formula & symmetry & functional & static dielectric constant ε0 & experiment \\
\hline
BiTaO4 & Pnna & PBE0 & 49 & BiTaO4 (phase not stated): static permittivity 43.5 (ceramic, at microwave frequency) \\
scheelite-type NaIO4 & - & DFT (r2SCAN) & 8 & static permittivity 6.3 (scheelite structure, polycrystal, 298 K) \\
Ag2MoO4 & Fd-3m & r2SCANh & 10 & static permittivity 8.08 (ceramic, microwave frequency, sintered at 450 °C) \\
trirutile MgTa2O6 & - & HSEsol & 29 & static permittivity 28 (ceramic, 298 K) \\
cubic perovskite SrGeO3 & - & hybrid DFT (HSE06) & 21 & static permittivity 100 (perovskite, approximate, powdered compact, capacitance at 100 kHz, decompressed high-pressure phase, far-IR reflectivity and capacitance) \\
6H-perovskite Ba3ZnSb2O9 & - & r2SCAN+D4 & 19 & static permittivity 13 (ceramic, at 7.7 GHz) \\
CoGa2O4 & Imma & B3LYP & 11 & CoGa2O4 (spinel, Fd-3m): static permittivity 9.2 (single crystal, 0.2-9.2 GHz) \\
AlSb & F-43m & RPBE & 13 & static permittivity 12.04 \\
LiYbW2O8 & P2/c & B3LYP & 15 & LiYbW2O8 (phase not stated): static permittivity 19.7 (ceramic, at microwave frequency) \\
Ag6Mo10O33 & P-1 & DFT (r2SCAN) & 19 & static permittivity 14 (ceramic, microwave, sintered at 500 C) \\
danburite (CaSi2B2O8) & - & DFT (PBE) & 8 & static permittivity 6.74 (by parallel-plate capacitance, on a single crystal) \\
cubic CdF2 & - & DFT (PBE) & 10 & static permittivity 8 (cubic fluorite, radio-frequency impedance) \\